Calculated properties

rock-salt SnSe in Fm-3m by GGA-PBEsol -> bulk modulus 57 GPa [experimental value: SnSe (Pnma): bulk modulus 31 GPa (isothermal)]
In2GeSiO7 in Cm, +1.5% biaxial strain in the (100) plane, other dimensions held by HSE06@PBE -> calculated smallest direct gap 3.678 eV
YScIn2N4 in #1 by SevenNet-l3i5 (machine-learned potential) -> transverse speed of sound in a polycrystal 3.571 km/s, elastic Debye temperature 502.4 K
Co (cobalt metal) in #225 by GGA-PBE (remark: doubtful) -> bulk modulus 254 GPa [experimental value: bulk modulus 187 GPa (fcc)]